Simulation summary

| Crystal | Space group | System | Functional | Remark | Calculated band gap [eV] | measured |
|---|---|---|---|---|---|---|
| orthorhombic ordered Cs0.25Rb0.75Sr0.5Ca0.5As | Fmm2, #42 | at 1 GPa | HSE | - | 1.86 | - |
| rhombohedral manganese | R-3m, #166 | at 10 GPa | rev-vdW-DF2 | - | 0.00 | Mn (P4132) at ambient pressure: band gap 0 eV (a metal, no gap) |
| rhombohedral Pb4SnS4Se | R-3m, #166 | - | vdW-DF-cx | doubtful: the gap is so narrow that the bands may be crossed or inverted | 0.03 | - |
| monoclinic TiSi3O8 | C2/m, #12 | - | GGA-PBEsol | - | 1.71 | - |
| orthorhombic Sr2Y2CuAgSe6 | Amm2, #38 | - | r2SCAN0 | - | 3.01 | - |
| MgMoAu2 | P4/mmm | - | LAK | - | 0.00 | - |
| wurtzite cadmium sulfide | - | +1% uniaxial strain along [11-20] | RS-DDH | - | 2.26 | unstrained CdS (P63mc): band gap 2.4 eV (295 K) |
| orthorhombic InAl3AsBi3 | Amm2, #38 | on the lattice of InAl3AsSb3 | CAM-B3LYP | - | 2.66 | - |
| Ba3Lu4O9 | R3 | - | mBEEF | - | 4.40 | band gap 5.64 eV (powder, diffuse reflectance) |
| tetragonal AgCu2SbSe4 | I-42m, #121 | - | HSE | doubtful | 0.27 | - |
| tetragonal YTiRuAg | P4mm, #99 | on the lattice of YScRuAg | HSE | - | 0.00 | - |
| monoclinic CsAuO2 | C2/m, #12 | - | r²SCAN | - | 1.28 | - |
| trigonal HfSeTe | P3m1, #156 | - | HSE | - | 0.29 | - |
| orthorhombic HfTiZr2N | Pmmm, #47 | - | HSE12 | - | 0.00 | - |
| tetragonal LaAuZn3 | I4mm, #107 | - | optB86b-vdW | - | 0.00 | - |
| ZnTlAlSeTe3 | P1 | - | DD-RSH-CAM | - | 1.15 | - |
| monoclinic Ba2CdB2O6 | C2/m, #12 | - | GW (G0W0@HSE06) | - | 5.87 | - |
| trigonal CsHgInCl6 | P312, #149 | - | HSE | - | 4.19 | - |
| BaAu2O4 | I41/a | - | WC | - | 1.51 | - |
| tetragonal Rb2GeF4Br2 | I4/mmm, #139 | +0.75% biaxial strain in the (100) plane | r2SCAN+rVV10 | - | 4.42 | - |
| rhombohedral In7N2P4As | R3m, #160 | -1.5% uniaxial strain along [11-20] | mBEEF | - | 0.00 | - |
| cubic Si4C3Ge | P-43m, #215 | +1.5% biaxial strain in the (001) plane | LDA | - | 0.00 | - |
| CsMgH2F | P4/mmm | - | GGA-PBEsol | - | 2.09 | - |
| ilmenite-type MnNiO3 | - | - | HSE | - | 3.40 | MnNiO3 (rhombohedral, R-3): band gap 2.2 eV (nanostructure, UV-visible absorption) |
| Be3Zn2SeTe4 | R3m | - | HSE | - | 2.21 | - |
| cubic BeZn3Te4 | P-43m, #215 | +3% biaxial strain in the (001) plane | r2SCAN+rVV10+SOC | - | 1.74 | - |
| monoclinic Sn2HfGeN4 | Cm, #8 | +2% uniaxial strain along [010] | RS-DDH | - | 1.89 | - |
| monoclinic PtAg2Cu3 | P2/m, #10 | on the lattice of NiAg2Cu3 | GGA-PBEsol | - | 0.00 | - |
| rhombohedral sodium manganese trichloride | R-3, #148 | - | LDA | - | 1.66 | - |
| trigonal WV5N3 | P3m1, #156 | - | GGA-PBEsol | - | 0.00 | - |
| BeO | P42/mnm | +2% biaxial strain in the (110) plane, other dimensions held | HSE | - | 8.61 | unstrained BeO (P63mc): band gap 10.4 eV |
| rhombohedral tantalum monoxide | R-3m, #166 | at 8 GPa | HSE | - | 0.00 | - |